Calculated properties

| crystal | space group | case | theory | remark | result | expt. |
|---|---|---|---|---|---|---|
| Ba3ZnO4 | R-3c | - | r²SCAN with the gap of HSE06, with independent particles | - | imaginary part of the film's refractive index at 248 nm 0.21; film refractive index at 248 nm 2.34 | - |
| LiAlTe2 | I-42d | - | r²SCAN+rVV10 | - | average volume per atom 29.7 Å3/atom | - |
| Fe14GaGe | Cmmm | - | r²SCAN+DMFT at 600 K with a fixed double counting, paramagnetic, with an assumed rate for phonons | - | electrical resistivity at 600 K from dynamical mean-field theory 106 μΩ cm; paramagnetic DMFT Seebeck coefficient at 600 K 2 μV K⁻¹ | - |
| MnFe4Ga | P-1 | (01-1) surface | r²SCAN | - | surface energy σ 1.91 J/m2 | - |
| RbCa(CO3)F | P-62m | - | r²SCAN | - | rigidity modulus 26 GPa; elastic modulus (E) 67 GPa | - |
| CaZn2N2 | P-3m1 | - | r²SCAN, Reuss's bound at 300 K | - | BR (300 K, r2SCAN) 127.7 GPa | - |
| 2H-AgFeO2 | P63/mmc | temperature: 300, mass of: Ag, mass: 63.5 | Boltzmann equation in r²SCAN+U, with Ag's mass set to 63.5 | - | mean relative phonon linewidth at 300 K (BTE, r2SCAN+U, one element's mass changed) 1.70 %; κC/(κP + κC) at T = 300 K (phonon BTE, r2SCAN+U, mass substitution on one element) 0.95 %; relative contribution of four-phonon processes to the scattering of heat-carrying modes at 300 K, from the r²SCAN+U Boltzmann transport equation with the atomic mass of one element modified 14.1 %; phonon mean free path at 50% cumulative lattice thermal conductivity at 300 K (BTE, r2SCAN+U, one element's mass changed) 52.3 nm | - |
| CaMo5O8 | P21/c | - | r²SCAN | - | bulk modulus 182 GPa | - |
| YPb2 | Cmcm | - | r²SCAN | - | average volume per atom 28.5 Å3/atom | volume = 27.77 Å³/atom (diffraction) |
| NaMnCl4 | C2/c | - | Boltzmann equation in r²SCAN+rVV10 | - | off-diagonal fraction κOD/κL at 300 K (BTE, r2SCAN) 15.65 %; mean relative phonon linewidth at 300 K (dispersion-corrected r2SCAN) 5.0 % | - |
| GdRhTe | F-43m | - | Boltzmann equation in r²SCAN | - | mean relative phonon linewidth at 300 K (r2SCAN) 1.0 % | - |
| PbPd3O6 | Cmmm | - | r²SCAN | - | D_calc 8.42 g cm⁻³; decomposition energy (negative if stable) 24 meV/atom; E_coh 3.89 eV per atom; electronic density of states at the Fermi level N(EF) 0.59 per eV per atom | - |
| BaLa4Ti4O15 | P3c1 | - | a calculation of effective masses (r²SCAN on HSE06's structure, without spin-orbit coupling) | - | smallest principal effective mass of holes 5.28 m₀; hole effective mass in the heaviest direction 7.61 m₀; hole density-of-states effective mass 12.44 m₀; separation ΔE between the top valence band and the next lower band at the hole band edge 0.04 eV; smallest separation ΔE_min to the next band for near-edge hole states 0.00 eV; splitting between the spin-up and spin-down valence band maxima 0.00 eV | - |
| TiW7 | Im-3m | - | r²SCAN, from the Fermi surface | - | directionally averaged Drude plasma energy 5.82 eV | - |
| NaV(HAsO4)(AsO4) | Pc | - | r²SCAN+U | the magnetic order is undecided | maximum on-site magnetic moment 0.80 μB; saturation magnetisation μ_0M_s 0.08 T; energy gain of the FM state over the most stable alternative spin configuration 0.0 meV per magnetic atom | - |
| LuZnSn | P63/mmc | - | r²SCAN | - | formation enthalpy -0.55 eV per atom | - |
| CdSiP2 | I-42d | - | HSE | - | calculated smallest direct gap 1.98 eV | smallest direct gap = 2.75 eV (chalcopyrite, 300 K, electroreflectance) |
| alpha-AuSe | C2/m | - | optB86b-vdW | - | exfoliation energy 26.3 meV/Å^2 | - |
| Ni2Ge3O8 | R-3m | temperature: 300 | Boltzmann equation in r²SCAN+U | - | mean relative phonon linewidth at 300 K (BTE, r2SCAN+U) 1.60 %; off-diagonal share of the phonon thermal conductivity at 300 K in an r2SCAN+U BTE calculation 2.87 % | - |
| Mn3Ru | P4/mmm | - | r²SCAN | - | formation enthalpy -0.15 eV per atom | - |
| Mg3Zn2Ga3 | Cmcm | - | r²SCAN | - | formation enthalpy -0.12 eV per atom | - |
| CaCu3Fe2Sb2O12 | Pn-3 | - | r²SCAN+U | - | formation enthalpy -1.64 eV per atom | - |
| wurtzite-derived Mg2PN3 | - | - | r²SCAN | - | D_calc 3.12 g cm⁻³; decomposition energy (negative if stable) -244 meV/atom; E_coh 4.65 eV per atom | - |
| orthorhombic perovskite CaVO3 | - | - | r²SCAN+U | - | average volume per atom 10.8 Å3/atom | - |
| rock-salt ZnO | - | - | B3LYP | - | calculated band gap 2.89 eV | ZnO (P63mc): band gap = 3.4 eV (298 K) |
| CuGeON | Pmc21 | (0 1 2) slab | r²SCAN | may be polar | surface energy σ 1.17 J/m2 | - |
| Cu2Al2TeS3 | C2 | - | AMSET without the carriers' screening of phonons (r²SCAN's bands fitted to HSE06's, with spin-orbit coupling) | - | AMSET electron drift mobility at T = 900 K 55 cm2/V·s; maximum n-type power factor at 900 K (AMSET) 11.2 μW/(cm K²); n-type Seebeck coefficient S (10¹⁹ cm⁻³, 900 K, AMSET) -298 μV K⁻¹; peak n-type ZT at 900 K with an assumed lattice thermal conductivity 0.58; electron drift mobility along the second-best axis at T = 900 K from AMSET 56 cm2/V·s; 1/τ_POP (electrons, pure crystal, 900 K) 91.5 per ps | - |
| ThFe4Co | P-6m2 | - | r²SCAN | - | average volume per atom 15.2 Å3/atom | - |
| Ti2Ge3Si | C2221 | - | isotropic Eliashberg theory in r²SCAN | - | superconducting critical temperature Tc (isotropic Migdal–Eliashberg, r2SCAN, with any spin–orbit coupling correction) 0.0 K | - |
| Y2Hf2N3 | C2/m | - | r²SCAN | - | rigidity modulus 113 GPa; elastic modulus (E) 277 GPa | - |
| monoclinic As2Te3 | - | - | r²SCAN+rVV10 | - | magnetic moment 0.00 μB/atom | - |
| Zn2SiSe4 | I-4 | temperature: 300 | r²SCAN | - | max. principal κL (300 K, BTE, r2SCAN) 7.65 W m-1 K-1; lattice contribution to the thermal conductivity at 300 K (directional average, single isotope per element, r2SCAN + BTE) 7.44 W m-1 K-1; four-phonon contribution to the total scattering rate of heat-carrying phonons at 300 K (BTE, r2SCAN) 6.8 %; phonon mean free path at 50% cumulative lattice thermal conductivity at 300 K (BTE, r2SCAN) 96.1 nm; κph,a (300 K, r2SCAN BTE) 7.65 W m-1 K-1; phonon thermal conductivity along b at 300 K from r²SCAN Boltzmann transport calculations 7.65 W m-1 K-1 | - |